Calculated properties

When ordered Cs₀.₅Rb₁.₅HgSn (space group Pm) is calculated with DFT-r2SCAN, the mean atomic volume is 43.1 Å3/atom.
We ran DFT-r2SCAN on CrRuAs (space group Pnma) and found that its mean atomic volume is 14.8 Å3/atom.
When C₁₀H₈BrN (space group P2₁/c) is calculated with r2SCAN+rVV10, the mean atomic volume is 10.1 Å3/atom.
We ran r2SCAN+U on CsPu3O9 (space group P-1) and found that its mean atomic volume is 17.2 Å3/atom.
We ran r2SCAN+U+rVV10 on Cl₆Na₂W (space group P2₁/c) and found that its mean atomic volume is 23.5 Å3/atom.
We ran DFT-r2SCAN on FeGe₃V₄ (space group I4/mcm) and found that its mean atomic volume is 13.8 Å3/atom.
We ran DFT-r2SCAN on AgF₆Mg₂Tl (space group Fm3̄m) and found that its mean atomic volume is 12.8 Å3/atom.
When AgRu₃Sc₄ (space group R3̄m) is calculated with DFT-r2SCAN, the mean atomic volume is 17.0 Å3/atom.
When LaRh₂SbSn (space group P4/nmm) is calculated with DFT-r2SCAN, the mean atomic volume is 21.7 Å3/atom.
We ran DFT-r2SCAN on Ca₂LiNPd (space group P4/mmm) and found that its mean atomic volume is 18.3 Å3/atom.
We ran DFT-r2SCAN on EuAgTiO4 (space group Pbcm) and found that its mean atomic volume is 12.8 Å3/atom. In the lab, it shows a volume of 12.78 Å³/atom (diffraction).
We ran r2SCAN+rVV10 on CsPd2Bi (space group Pmmn) and found that its mean atomic volume is 30.0 Å3/atom.
We ran DFT-r2SCAN on TiPd12Sb3 (space group P4/mmm) and found that its mean atomic volume is 15.9 Å3/atom.
We ran r2SCAN+rVV10 on Ba₄OPt (space group C2/c) and found that its mean atomic volume is 40.9 Å3/atom.
When LaS₄ScY₂ (space group P2/m) is calculated with DFT-r2SCAN, the mean atomic volume is 21.5 Å3/atom.
When Ge₂NpRh₂ (space group I4/mmm) is calculated with DFT-r2SCAN, the mean atomic volume is 17.9 Å3/atom.
When Mg₂Pd₄Y₃ (space group C2/m) is calculated with DFT-r2SCAN, the mean atomic volume is 21.2 Å3/atom.
We ran DFT-r2SCAN on CaLi₂O₇Ta₂ (space group I4/mmm) and found that its mean atomic volume is 11.7 Å3/atom.
When Co₃F₁₂RuTl₂ (space group C2/m) is calculated with r2SCAN+U, the mean atomic volume is 16.3 Å3/atom.
We ran DFT-r2SCAN on V5Sb4 (space group I4/m) and found that its mean atomic volume is 20.5 Å3/atom.
We ran r2SCAN+rVV10 on AlLa₃Se₇Zn (space group P6₃) and found that its mean atomic volume is 25.9 Å3/atom.
We ran DFT-r2SCAN on BCoNb (space group P2₁/m) and found that its mean atomic volume is 10.9 Å3/atom.
We ran DFT-r2SCAN on Pd₃PtSb₂ (space group Cmc2₁) and found that its mean atomic volume is 17.8 Å3/atom.
When Sc2Hf4C3S3 (space group C2/c) is calculated with DFT-r2SCAN, the mean atomic volume is 15.0 Å3/atom.